formula	case	theory	cell volume per atom [Å³/atom]	measured
body-centered tetragonal In	external pressure of 4 GPa	PET-OMat-S (machine-learned potential)	25.2	In (I4/mmm) at ambient pressure: volume = 26.02 Å³/atom (diffraction)